Cu2HgCl2Br2 in C2, monoclinic by LAK → calculated bandgap energy 0.3 eV
hexagonal BN, +0.75% uniaxial strain parallel to [1-100] by QSGW → calculated bandgap energy 6.9 eV [expt.: unstrained BN (hexagonal, P63/mmc): band gap = 5.97 eV (single crystal)]
Mo2SeTe3 in Pm, +3% uniaxial strain along [100], other dimensions held by HSE06+D3(BJ) → calculated bandgap energy 0.0 eV
B19 WIr, (100) biaxial strain, ε = +1.5% by hybrid DFT (HSE06) → calculated bandgap energy 0.0 eV
In5N2P2Sb in R3m, rhombohedral by optB88-vdW → calculated bandgap energy 0.0 eV
Ti4GaSn in P-6m2, hexagonal, (11-20) biaxial strain, ε = -4.5% by mBEEF → calculated bandgap energy 0.0 eV
ZrSnSSe3 in P3m1, trigonal by HSE06+D3 → calculated bandgap energy 1.3 eV
SbGaO2S in P4mm, tetragonal by DFT (PBEsol) → calculated bandgap energy 0.7 eV
Cs2SeI4 in I4/mmm by DFT (PBEsol) → calculated bandgap energy 1.5 eV
RhPd5 in P4/mmm, tetragonal by hybrid DFT (HSE06) → calculated bandgap energy 0.0 eV
FeSi2 in P4/mmm, tetragonal by HSEsol → calculated bandgap energy 0.0 eV [expt.: FeSi2 (beta (orthorhombic), Cmce): band gap = 0.81 eV (single crystal, 4 K, optical transmission)]
TiNb2AlC2 in P63/mmc, hexagonal by DFT (r2SCAN) → calculated bandgap energy 0.0 eV